Computed values

We ran r²SCAN on a neutral rubidium vacancy in RbGaPH (P3m1, No. 156) (36-atom host supercell) and found that its average outward movement of the atoms coordinating the defect site is -0.320 Å and its maximum displacement of a host atom from its unrelaxed position is 0.409 Å.
When Mg6STeSe4 (C2/m, No. 12) is calculated with GGA-PBEsol, the K_0 is 63 GPa.
We ran r²SCAN on the (1 1 0) face of Ta-Pt-Cu-Zn compound TaPtCuZn (F-43m, No. 216) (8.7 Å thick layer) and found that its surface energy per unit area is 2.02 J/m².
We ran LDA on the (11-20) face of rubidium chromium selenide (RbCrSe2) (P-3m1, No. 164) (7.6 Å thick layer) and found that its vacuum work function is 3.29 eV.
We ran AM05 on a neutral bismuth vacancy in barium copper bismuth telluride (BaCuBiTe3) (P-1, No. 2) (36-atom host supercell) (remark: doubtful) and found that its total magnetic moment per cell is 0.001 μB and its highest spin moment of any atom is 0.000 μB.
We ran GGA-PBEsol on a neutral Ge vacancy (next to 1 Ge and 3 Si) in Ge4Si9C (Cm) (28-atom cell) (remark: doubtful: a label or description may not fit the structure that was computed) and found that its electronic density of states near the Fermi level (within about 0.4 eV) is 0.207 states/eV per atom.
We ran r²SCAN on a neutral iodine vacancy (next to 2 I and 1 Sr) in strontium iodide (SrI4) (P-1, No. 2) (30-atom host supercell) (remark: doubtful: the moment doesn't fit the electron count, so bands are partly filled on this k-mesh) and found that its total magnetic moment per cell is 0.891 μB and its highest spin moment of any atom is 0.238 μB.
We ran SevenNet-l3i5 (machine-learned potential) on Co2HfSiGe (Cmcm, No. 63) and found that its atomic volume is 13.9 A^3/atom.
When VSnSSe3 (Pm) is calculated with r2SCAN+D3(BJ), the atomic volume is 22.9 A^3/atom.
When Cs2TcBr6 (Fm-3m) is calculated with MACE-MPA-0 (machine-learned potential), the E_f is -1.29 eV atom⁻¹.
When a cadmium atom occupying an yttrium lattice site (site 1 of 3) in B-type Y2O3 (1 out of 18) is calculated with r²SCAN, the ΔE_sub is 8.43 eV.
We ran PET-OMat-S (machine-learned potential) on P substituting for Ge in thortveitite-type Sc2Ge2O7 (C2/m) (1 in 6) and found that its ΔE_sub is -1.31 eV.
When the La-Co compound LaCo2 (P6/mmm, No. 191) is calculated with HISS (remark: doubtful: the cells may be in different spin or electronic states, so their differences needn't come from the stated change), the electronic density of states near the Fermi level (within about 0.2 eV) is 0.430 states/eV per atom, the spin polarization around the Fermi energy is -17.20 % and the highest spin moment of any atom is 1.873 μB.
We ran MACE-MPA-0 (machine-learned potential) on the Dy-Pd-In compound DyPd2In (Fm-3m, No. 225) and found that its atomic volume is 19.7 A^3/atom. In the lab, it shows a volume of 18.97 Å³/atom (diffraction).
We ran r²SCAN on CdZn4S2Te3(11-20) surface (R3m, No. 160) (6.2 Å thick layer) and found that its surface energy per unit area is 0.34 J/m².
When a neutral neptunium vacancy in CsCl-type NpAs (Pm-3m, No. 221) (32-atom host supercell) is calculated with r²SCAN, the electronic density of states near the Fermi level (within about 0.4 eV) is 0.804 states/eV per atom, the spin polarization around the Fermi energy is 90.22 %, the total magnetic moment per cell is 56.92 μB and the highest spin moment of any atom is 3.684 μB.